{"formula": "orthorhombic Al3NiAuPtZr2Hf", "sg": "Imm2, No. 44", "xc": "HSEsol", "D(E) averaged from about 0.4 eV below to about 0.4 eV above EF [states/eV per atom]": 0.390, "E_mix (ref. HfZr2Pt2NiAl3 and HfZr2Au2NiAl3, both Amm2) [meV per atom]": 13.06}
{"formula": "tetragonal MoSiC2", "sg": "P-4m2, No. 115", "case": "neutral C monovacancy (V_C), 32-atom simulation cell", "xc": "GGA-PBEsol", "D(E) averaged from about 0.4 eV below to about 0.4 eV above EF [states/eV per atom]": 0.596}
{"formula": "(10-10) hexagonal Co3U2Si surface", "sg": "P63/mmc, No. 194", "case": "8.7 Å thick layer", "xc": "optPBE-vdW", "calculated band gap Eg [eV]": 0.00}
{"formula": "rhombohedral Ag2AuPt", "sg": "R-3m, No. 166", "xc": "PET-OMat-S (machine-learned potential)", "bulk modulus K [GPa]": 133}
{"formula": "tetradymite-type Sb2SeTe2", "case": "substitutional W impurity at the Sb site (W_Sb), substituted fraction x = 1/14", "observed": "undoped Sb2SeTe2 (R-3m): band gap = 0.34 eV (296 K, optical transmission)", "xc": "HSE", "calculated maximum bandgap in the neighbourhood of the Fermi energy [eV]": 0.417, "calculated energy gap between occupied and unoccupied states [eV]": 0.417, "total spin magnetic moment of the cell [Bohr magnetons]": 3, "maximum atom-resolved spin moment [Bohr magnetons]": 1.758}
{"formula": "tetragonal ZnMgGe2P4", "sg": "I-4, No. 82", "xc": "HSE", "atomic volume [Å³ per atom]": 21.0}
{"formula": "tetragonal AgAlO2 (silver aluminate)", "sg": "I-42d, No. 122", "case": "(1 1 0) facet, 10.5 Å thick layer", "xc": "LDA", "remark": "doubtful: it includes the strain energy of another functional's geometry", "E_surf [J m-2]": 1.59}
{"formula": "In8P7As", "sg": "Pmmm", "case": "neutral In vacancy (site 3 of 4), 32-atom cell, from the pure elements", "xc": "r²SCAN", "remark": "doubtful", "formation energy E_f [eV]": 2.31}
{"formula": "monoclinic Sb3AsS6", "sg": "P21/m, No. 11", "case": "2D sheet, 1 ML", "xc": "SevenNet-l3i5+D3(BJ) (machine-learned potential)", "cleavage energy [J m-2]": 0.54}
{"formula": "orthorhombic W4TaTi3", "sg": "Cmm2, No. 35", "xc": "MACE-MPA-0 (machine-learned potential)", "atomic volume [Å³ per atom]": 16.4}
{"formula": "Li6AsP", "sg": "Amm2", "xc": "HSE", "calculated band gap Eg [eV]": 1.17}
{"formula": "(0 1 0) orthorhombic Pt3La3P2 surface", "sg": "Cmcm, No. 63", "case": "11.0 Å thick layer", "xc": "HSE", "calculated band gap Eg [eV]": 0.00}
{"formula": "GaAl3P3Sb", "sg": "P3m1", "case": "neutral Al vacancy (next to 4 P), 32-atom cell", "xc": "GGA-PBEsol", "remark": "doubtful: the moment doesn't fit the electron count, so bands are partly filled on this k-mesh", "total spin magnetic moment of the cell [Bohr magnetons]": 0.766, "maximum atom-resolved spin moment [Bohr magnetons]": 0.099}
{"formula": "ZnCu5Au4", "case": "(100) surface slab, thickness ≈ 13 Å, indices referred to the ordered cell, Hg substituted for the outermost Au", "xc": "WC", "workfunction [eV]": 3.98}
{"formula": "(10-10) hexagonal Ag6LaSr2 surface", "sg": "P6/mmm, No. 191", "case": "21.3 Å thick layer", "xc": "HSE", "calculated band gap Eg [eV]": 0.00}
{"formula": "tetragonal Ir4BaGe6", "sg": "I-42m, No. 121", "xc": "HSE", "D(E) averaged from about 0.4 eV below to about 0.4 eV above EF [states/eV per atom]": 0.172}
{"formula": "Cs2CuAuCl2Br4", "sg": "I4/mmm", "xc": "PET-MAD-S 1.6+D3(BJ) (machine-learned potential)", "remark": "without LO-TO splitting", "highest-frequency Γ mode without LO–TO splitting [cm-1]": 383}
{"formula": "Ta5Rh4Pd", "sg": "P4/mmm", "xc": "GGA-PBEsol", "D(E) averaged from about 0.2 eV below to about 0.2 eV above EF [states/eV per atom]": 0.741}
{"formula": "Ba2Pt6GeAs", "sg": "R-3m", "xc": "OFR2", "calculated band gap Eg [eV]": 0.00}
{"formula": "monoclinic AlAg2", "sg": "P2/m, No. 10", "xc": "MS0", "remark": "doubtful: it relaxed to a cell whose proportions differ from the given one's by over 8%", "atomic volume [Å³ per atom]": 16.1}
{"formula": "orthorhombic Mg8SeTe7", "sg": "Pmm2, No. 25", "xc": "HSE", "calculated band gap Eg [eV]": 3.05}
{"formula": "monoclinic Al3Ga5As4Sb4", "sg": "Cm, No. 8", "case": "substitutional Sn impurity at the Sb site (Sn_Sb) (site 1 of 4), substituted fraction x = 1/8", "xc": "r²SCAN+D3(BJ)", "remark": "doubtful: the moment doesn't fit the electron count, so bands are partly filled on this k-mesh", "total spin magnetic moment of the cell [Bohr magnetons]": 0.556, "maximum atom-resolved spin moment [Bohr magnetons]": 0.079}
{"formula": "(10-10) hexagonal GaHf2N surface", "sg": "P63/mmc, No. 194", "case": "5.5 Å thick layer", "xc": "HSE12", "calculated band gap Eg [eV]": 0.00}
{"formula": "Sb4SeTe5", "sg": "P2/m", "xc": "r²SCAN+D4", "remark": "doubtful: the gap is so narrow that the bands may be inverted", "hole effective mass mh* harmonically averaged over directions [mₑ]": 0.104}